B19 WIr (Pmma) / r²SCAN+D3(BJ) / density of states within about 0.2 eV of the Fermi level 0.584 states/eV per atom / mean Fermi velocity 5.756 10⁵ m/s
Ca3Al3Sn2NbO14 (P321) / MACE-MPA-0 (machine-learned potential) / volume 13.3 Å³ per atom
Hf3Sn (Pm-3m) / WC / volume 21.1 Å³ per atom
Hf4NbWSe6Te6 (P1) / PBEsol+DMFT / largest lasting moment of a d shell in the paramagnet 0.183 μB / largest instantaneous moment of a d shell 1.702 μB / mass enhancement of the quasiparticles 1.030
UNi2P2O10 (P-1) / DFT (PBEsol) / bulk modulus 101 GPa
LiLa2TaO6 (P21/c), at 6 GPa / r²SCAN+D3(BJ)-ATM / theoretical band gap 4.41 eV
TiNb2WCo2 (I4mm), +3% biaxial strain in the (001) plane / DFT (r2SCAN) / density of states within about 0.4 eV of the Fermi level 1.091 states/eV per atom / energy relative to the unstrained cell 31.72 meV/atom / mean in-plane stress, positive in tension 11.06 GPa
KGdTe2 (R-3m), +0.5% uniaxial strain along [1-100] / DFT (PBEsol) (remark: doubtful: the result may have an error that comes from the set-up or the analysis) / hole mass (harmonic mean over directions) 0.299 m_e
bismuth scandate (Pcca) / hybrid DFT (HSE06) / density 6.526 g/cm³ / mean distance to the nearest neighbour 2.035 Å / lattice constant a 5.479 Å / lattice constant b 5.459 Å / lattice constant c 10.28 Å / mean distance from the Sc site to its 4 nearest neighbours 2.003 Å
germanium ditelluride (P63mc) / r²SCAN+rVV10 / formation energy 0.07 eV per atom
beta-indium monoselenide (P63/mmc), -2% uniaxial strain along [0001] / rVV10 / lowest optical phonon at the zone centre (negative if imaginary) 19.33 cm⁻¹
titanium(II) sulfide (P-6m2), at 8 GPa / PET-OMAD-S (machine-learned potential) / volume 13.6 Å³ per atom; vs measured: TiS (R-3m) at ambient pressure: volume 14.86 Å³/atom (diffraction)
W2MoSiC4 (P3m1), P3m1 order with 40% unlike pairs / DFT (r2SCAN) / volume 12.1 Å³ per atom
InVF6 (Fm-3m) / DFT (PBEsol) / formation energy -2.61 eV per atom
PdCu2Si (P4/mmm) / DFT (r2SCAN) (remark: doubtful) / mean Fermi velocity 8.039 10⁵ m/s
RhPd (I41/amd), +2% uniaxial strain along [001] / TM / volume 14.3 Å³ per atom